Calculated properties

CsAgSnCl6 (space group P312), +2.25% shear strain between [11-20] and [1-100] by GW (G0W0 from HSE06) -> calculated min. direct gap 4.909 eV
MgBeSe2 (space group Cm) by GLLB-SC -> calculated min. direct gap 5.042 eV
trigonal Cs<sub>3</sub>FI<sub>2</sub> (space group P-3m1), using the Cs<sub>3</sub>FBr<sub>2</sub> cell parameters by DD-r²SCANH -> calculated min. direct gap 6.579 eV
tetragonal PtSeO<sub>4</sub> (space group I-4) by B1WC -> calculated min. direct gap 2.894 eV
monoclinic TlCu<sub>3</sub>O<sub>2</sub> (space group P2) by mTASK -> calculated min. direct gap 0.609 eV
rhombohedral Ga<sub>3</sub>AlPAs<sub>3</sub> (space group R3m), using the In<sub>3</sub>AlPAs<sub>3</sub> cell parameters by r²SCAN0 -> calculated min. direct gap 1.461 eV
NbRhSn (space group F-43m), +1.5% uniaxial strain along [111] by PBEsol -> calculated min. direct gap 0.836 eV
LiScSTe (space group P3m1), on the lattice of LiLuSTe by HISS -> calculated min. direct gap 2.844 eV
tetragonal Rb<sub>5</sub>CuO<sub>2</sub>Te (space group P4/mmm) by HSE06 -> calculated min. direct gap 2.171 eV
hexagonal Ga<sub>4</sub>Se<sub>3</sub>S (space group P6<sub>3</sub>mc), (0001)-plane biaxial strain: -2.4% by HSE06+D3(BJ) -> calculated min. direct gap 2.592 eV, strain energy 11.68 meV atom⁻¹, mean biaxial stress (tension positive) -3.543 GPa
rock salt PbSe (space group Fm-3m), +3% shear, axes [110] and [001] by M11 -> calculated min. direct gap 4.806 eV; vs lab value: unstrained PbSe (rocksalt, Fm-3m): smallest direct gap = 0.29 eV (300 K, direct)
monoclinic K<sub>3</sub>Sc<sub>3</sub>Se<sub>2</sub>STe<sub>3</sub> (space group Cm), +0.8% uniaxial strain parallel to [100] by PBEsol -> calculated min. direct gap 1.280 eV
rhombohedral KNbSe<sub>3</sub> (space group R-3) by HSE03 -> calculated min. direct gap 1.600 eV
rhombohedral In<sub>3</sub>Al<sub>2</sub>PSb<sub>4</sub> (space group R3m) by HSE06 -> calculated min. direct gap 0.314 eV
monoclinic ScGaN<sub>2</sub> (space group Cm), +2% uniaxial strain parallel to [010] by HSE06 -> calculated min. direct gap 2.864 eV, strain energy 3.000 meV atom⁻¹, stress along the uniaxial loading direction (positive for tension) 3.808 GPa
Fr2NbSeCl5 (space group I4mm), +3% uniaxial strain along [001], other dimensions held by HSE06 -> calculated min. direct gap 2.796 eV
orthorhombic CsAg<sub>2</sub>F<sub>3</sub> (space group Immm) by HSE06 -> calculated min. direct gap 3.274 eV
trigonal Hf<sub>3</sub>Zr<sub>2</sub>S<sub>6</sub>Se<sub>4</sub> (space group P3m1), pressure: 1 GPa by HISS -> calculated min. direct gap 1.815 eV
rhombohedral CaSb<sub>2</sub>TiO<sub>6</sub> (space group R3) by HSEsol -> calculated min. direct gap 4.009 eV
monoclinic Rb<sub>2</sub>KTlI<sub>4</sub> (space group P2/m), +1.2% uniaxial strain parallel to [100] by DD-r²SCANH -> calculated min. direct gap 5.622 eV
monoclinic Ag<sub>2</sub>HgSiSe<sub>3</sub>Te (space group Cm), (001)-plane biaxial strain: -0.75% by HSE06 -> calculated min. direct gap 0.915 eV, strain energy 0.480 meV atom⁻¹, mean biaxial stress (tension positive) -0.372 GPa
trigonal In<sub>5</sub>AlP<sub>6</sub> (space group P3m1), using the In<sub>5</sub>AlAs<sub>6</sub> cell parameters by HISS -> calculated min. direct gap 1.558 eV
orthorhombic MgYNO (space group Pmc2<sub>1</sub>), using the MgLaNO cell parameters by DD-RSH-CAM -> calculated min. direct gap 3.343 eV
orthorhombic Ga<sub>2</sub>Al<sub>3</sub>As<sub>3</sub>Sb<sub>2</sub> (space group Imm2) by DSH -> calculated min. direct gap 1.509 eV
orthorhombic HOF (space group P2<sub>1</sub>2<sub>1</sub>2<sub>1</sub>), pressure: 3 GPa by DD-RSH-CAM -> calculated min. direct gap 11.61 eV
RhPS (space group P213), on the lattice of RhPSe by MGGAC -> calculated min. direct gap 2.054 eV
cubic GeF<sub>3</sub> (space group Fm-3m) by PBEsol -> calculated min. direct gap 4.119 eV
monoclinic InAl<sub>3</sub>Sb<sub>4</sub> (space group Cm) by HISS -> calculated min. direct gap 1.929 eV
monoclinic BiInS<sub>3</sub> (space group P2<sub>1</sub>/m), +1.6% biaxial (010) strain at constant perpendicular cell length by HSE06 -> calculated min. direct gap 2.354 eV; vs lab value: BiInS3 (Pnma): band gap = 1.3 eV (film, 500 nm, optical absorption)
MgBi2Te4 (space group R-3m) by HSE06+D3(BJ) -> calculated min. direct gap 0.971 eV, hole eff. mass (directional harmonic avg.) 0.170 m_e, Voigt–Reuss–Hill shear modulus 26.47 GPa, E<sub>VRH</sub> 66.37 GPa, single-crystal elastic constant C11 85.69 GPa, single-crystal elastic constant C12 25.77 GPa
rhombohedral CdB<sub>2</sub>SiO<sub>6</sub> (space group R-3), using the CdB<sub>2</sub>GeO<sub>6</sub> cell parameters by B1WC -> calculated min. direct gap 5.510 eV
tetragonal AcSBr (space group P4/nmm), +1.2% uniaxial strain parallel to [001] by r²SCANh -> calculated min. direct gap 4.464 eV, strain energy 1.020 meV atom⁻¹, stress along the uniaxial loading direction (positive for tension) 0.918 GPa